Simulation summary

According to DFT-r2SCAN, RbLiZnF6 in P312 (in the RbLiHgF6 lattice) (remark: doubtful: two programs disagree under PBEsol) has a ⟨dNN⟩ of 2.029 Å and an average nearest-neighbor distance at the 6-coordinate Zn site of 1.898 Å. In the lab, unstrained NaMnCl3 (R-3) shows a volume of 23.36 Å³/atom (diffraction). According to DFT-HSE06, sodium manganese trichloride (NaMnCl3) in R-3 ((11-20) in-plane biaxial strain of +1.5%) has a mean atomic volume of 24.2 Å³/atom.